Simulation summary

| crystal | symmetry | system | measured | theory | remark | result |
|---|---|---|---|---|---|---|
| ordered Sn₀.₁₂₅Si₀.₃₇₅Ge₀.₅ | Pmm2, orthorhombic | - | - | PBE0 | - | calculated smallest direct gap 1.527 eV |
| Y2InBN4 | Cm | - | - | MACE-MPA-0 (machine-learned potential) | - | lowest optical phonon at the zone centre (negative if imaginary) -122.2 cm⁻¹ |
| Cs2LiSbCl6 | P4/mmm | - | - | DFT (LDA) | - | density 3.664 g/cm³; mean distance to the nearest neighbour 2.722 Å; lattice constant a 5.156 Å; lattice constant c 10.35 Å; mean distance from the Cl site to its 2 nearest neighbours 2.581 Å |
| MgInAlO₄ | R3m, rhombohedral | uniaxial strain ε = -1% along [11̄00] | - | DFT-HSE06 | - | calculated smallest direct gap 4.522 eV |
| W2Se3Te | P-6m2 | P3m1 order with 15% unlike pairs | - | DFT (LDA) | - | mean electron effective mass 0.54 m_e |
| Ta₃V₃Sb₂ | Pmm2, orthorhombic | - | - | PET-OMat-S (machine-learned potential) | - | volume 17.1 Å³/atom |
| AlB₃Sb₄ | P4̄3m, cubic | - | - | PET-OMAD-S (machine-learned potential) | - | volume 20.5 Å³/atom |
| La₃Ti₂ScO₉ | P4/mmm, tetragonal | - | - | MACE-MPA-0 (machine-learned potential) | without LO-TO splitting | highest zone-center phonon frequency 675 cm-1 |
| Zr₂TaNb₂N₅ | Imm2, orthorhombic | uniaxial strain ε = +1% along [100] | - | DFT-PBE | - | volume 11.3 Å³/atom |
| rock-salt GdN | - | (110) plane strained biaxially by -0.5% | - | DFT-PBE | without LO-TO splitting | highest zone-center phonon frequency 148 cm-1 |
| Cu₂CdSnO₄ | P3̄m1, trigonal | (112̄0) plane strained biaxially by +0.8% | - | DFT-PBE | - | calculated band gap 0.00 eV |
| Rb₃NaLi₄S₄ | P4̄3m, cubic | - | - | DFT (LDA) | - | mean electron effective mass 0.35 m_e |
| lonsdaleite (C) | - | - | volume = 5.56 Å³/atom (diffraction) | DFT-PBE | - | volume 5.7 Å³/atom |
| SnMgO₂ | Cm, monoclinic | - | - | rev-vdW-DF2 | - | mean distance from the Mg site to its 2 nearest neighbours 1.989 Å |
| ordered MgS₀.₅Se₀.₅ | P4̄m2, tetragonal | uniaxial strain ε = +0.8% along [001] | - | DFT-PBEsol | - | energy relative to the unstrained cell 0.119 meV/atom; uniaxial stress, positive in tension 0.205 GPa |
| PdPtSbPb | P3m1 | - | - | PET-OMAD-S (machine-learned potential) | - | lowest optical phonon at the zone centre (negative if imaginary) 79.88 cm⁻¹ |
| KScHf₂O₆ | P4/mmm, tetragonal | - | - | MACE-MPA-0 (machine-learned potential) | - | volume 13.5 Å³/atom |
| GeC₇ | P4̄3m, cubic | - | - | DFT-r2SCAN | - | mean electron effective mass 0.41 m_e |
| ScInAl2O6 | R3 | +2% biaxial strain in the (11-20) plane | - | MACE-MPA-0 (machine-learned potential) | - | lowest optical phonon at the zone centre (negative if imaginary) 163.8 cm⁻¹ |
| HFeSe₂ | Pnnm, orthorhombic | under biaxial strain of +2% in the (001) plane, other dimensions fixed | - | PET-OMat-S (machine-learned potential) | - | energy relative to the unstrained cell 8.090 meV/atom; mean in-plane stress, positive in tension 4.211 GPa |
| PI₃ | R3̄, rhombohedral | at 8 GPa | - | rev-vdW-DF2 | - | hole mass (harmonic mean over directions) 0.397 m_e |
| Cd₂AsCl | P3m1, trigonal | - | - | PBE+D3(BJ) | - | volume 29.3 Å³/atom |
| TiMoP | Pmn21 | +2.4% biaxial strain in the (001) plane | - | DFT-PBEsol | - | lattice constant a 3.379 Å; lattice constant b 6.663 Å; lattice constant c 7.689 Å; density 6.706 g/cm³; mean distance to the nearest neighbour 2.450 Å; shortest distance from Ti to its first shell of neighbours 2.412 Å |
| CsSe2O6 | Fd-3m | - | - | r²SCAN+D4 | - | formation energy -0.77 eV/atom |